Simulation summary

Experimentally, SrBe2N2 (I4/mcm) has a volume of 11.93 Å³/atom (diffraction). Calculations on SrBe2N2 (I4/mcm) with AFQMC on the volume (with the RPA's size correction and r2SCAN's curve) yield a B0 (AFQMC) of 97 GPa and an AFQMC equilibrium volume of 11.83 Å3/atom.